Computed values

| Crystal | Symmetry | Case | Method | Remark | Total magnetic moment per atom [μB/atom] | measured |
|---|---|---|---|---|---|---|
| inverse Heusler Fe2NiSi | - | - | vdW-DF | - | 1.26 | saturation moment per atom = 1.025 μB (inverse Heusler, Hg2CuTi type, SQUID magnetometry) |
| MnAgZnIn | No. 99 | -2.25% strain applied along the [110] axis | r²SCAN+SOC | - | 0.88 | - |
| Co2NiAl | No. 123 | -3% strain applied along the [110] axis | r²SCAN+rVV10 | - | 0.78 | - |
| ScCo2Sn | No. 225 | (001) biaxial strain, ε = -1.5% | MS1 | - | 0.31 | unstrained ScCo2Sn (Fm-3m): saturation moment per atom = 0.255 μB (at 4.2 or 5 K) |
| GeCu2O4 | No. 15 | -1.2% strain applied along the [100] axis | DFT (r2SCAN) | - | 0.00 | - |
| HfRu3N4 | No. 221 | - | DFT (r2SCAN) | - | 0.37 | - |
| Y2TiIn2 | Immm | - | LAK | - | 0.43 | - |
| Zr2Co2Ag | No. 71 | - | DFT (PBEsol) | - | 0.04 | - |
| FeCo3Al2 | No. 123 | - | DFT (PBEsol) | - | 0.85 | - |
| Fe2RuIn3 | No. 123 | - | MGGAC | - | 0.80 | - |
| LiFeSn2O6 | No. 146 | - | mBJ | not the ground state | 0.50 | - |
| GdBr2I | No. 63 | - | WC | - | 1.75 | - |
| YMn2Zn | R3m | - | BEEF-vdW | - | 0.00 | - |
| BaMo2O4 | No. 74 | - | BEEF-vdW | - | 0.00 | - |
| Gd3AlC | Pm-3m | -3.6% biaxial strain in the (001) plane | HSEsol | - | 4.24 | - |
| Mn3NiAs | No. 115 | keeping the Mn3PtAs lattice | DFT (r2SCAN) | - | 0.00 | - |
| VF3 | No. 221 | - | vdW-DF-cx | - | 0.50 | - |
| CuMn2As2O8 | P-1 | - | r²SCAN+rVV10 | - | 0.85 | - |
| LuFeNO | No. 123 | - | vdW-DF2 | - | 0.97 | - |
| VPdPt2 | No. 123 | - | optB86b-vdW+SOC | - | 0.31 | - |
| CuRh2Zn | No. 119 | - | LAK | - | 0.31 | - |
| RuNO2F6 | Cmmm | at 6 GPa | r²SCAN+D3(BJ) | - | 0.30 | - |
| SrRuO3 | I4/mcm | -1% biaxial strain in the (110) plane | hybrid DFT (HSE06) | - | 0.40 | unstrained SrRuO3 (orthorhombic): saturation moment per atom = 0.28 μB (low temperature) |
| CoNi2 | No. 139 | - | hybrid DFT (HSE06) | - | 1.14 | - |